DFT results

ScHfN [P-6m2] (at 7.5 GPa) was studied in DFT (PBEsol), where its V/N equals 14.3 Å³/atom.
HfZr2CrC4 [C2/m, No. 12] was studied in MACE-MPA-0 (machine-learned potential), where its V/N equals 11.8 Å³/atom.
Within DFT-LDA, ScRhInAl4 [P4/mmm, No. 123] is found to have a V/N of 17.1 Å³/atom.
Within DFT (PBEsol), ScCa2TaO6 [Fm-3m, No. 225] is found to have a V/N of 12.8 Å³/atom.
Within DFT (PBEsol), La2CdSi2 [C2/m] is found to have a V/N of 24.0 Å³/atom.
Nb3Ir [Pm-3n] (+2.4% biaxial strain in the (111) plane) was studied in DFT (PBEsol), where its V/N equals 17.0 Å³/atom. Measurements on unstrained Nb3Ir (Pm-3n) find a volume of 16.92 Å³/atom (diffraction).
TaNi [Pmma, No. 51] was studied in DFT (r2SCAN), where its V/N equals 14.0 Å³/atom.
Sc2TiGe [Cmcm, No. 63] was studied in DFT (PBEsol) (remark: doubtful: it relaxed to a cell whose proportions differ from the given one's by over 8%), where its V/N equals 18.3 Å³/atom.
Ta4Ni [I4/m, No. 87] was studied in PET-OMat-S (machine-learned potential), where its V/N equals 16.9 Å³/atom.
ordered Hf0.5Ti0.5Ga2Al3 [I-42m, No. 121] was studied in DFT (PBEsol), where its V/N equals 17.0 Å³/atom.
Within SevenNet-0 (machine-learned potential), full-Heusler TiFe2Ge [Fm-3m, No. 225] is found to have a V/N of 12.2 Å³/atom.
Within DFT (r2SCAN), Ti2V2C3 [C2/m] (-0.75% biaxial strain in the (001) plane) is found to have a V/N of 10.7 Å³/atom.
Zr3B4 [Immm, No. 71] was studied in DFT (PBEsol), where its V/N equals 11.8 Å³/atom.
Within PET-OMAD-S (machine-learned potential), Ti4AlC2Te [P-6m2, No. 187] is found to have a V/N of 14.2 Å³/atom.
Within DFT (PBEsol), CoCu4Al5 [C2/m, No. 12] is found to have a V/N of 13.3 Å³/atom.
La6Al2NO [Fm-3m, No. 225] (-2% biaxial strain in the (110) plane) was studied in MACE-MPA-0 (machine-learned potential), where its V/N equals 25.2 Å³/atom.
Within SOGGA11, Fe6InSb [P4/mmm] (+3.6% biaxial strain in the (001) plane) is found to have a V/N of 15.0 Å³/atom.
Within MACE-MPA-0 (machine-learned potential), ordered Ba0.5Ca0.5PdSi [P4mm, No. 99] is found to have a V/N of 23.5 Å³/atom.
V7Mo2 [C2/m, No. 12] (at 2 GPa) was studied in optB88-vdW, where its V/N equals 13.8 Å³/atom.
Within rev-vdW-DF2, SnMo3Se2Te6 [P3m1] is found to have a V/N of 25.5 Å³/atom.
Within r2SCAN+D3(BJ), Ga2Te2ClBr [Cm] is found to have a V/N of 32.0 Å³/atom.
PdSn3P4 [Pc, No. 7] was studied in SevenNet-l3i5 (machine-learned potential), where its V/N equals 24.7 Å³/atom.
tetragonal CHN was studied in r2SCAN+rVV10, where its V/N equals 12.2 Å³/atom.
Within PBEsol+D3(BJ), CS2 (carbon disulfide) [Pnma, No. 62] (at 2 GPa) is found to have a V/N of 20.1 Å³/atom.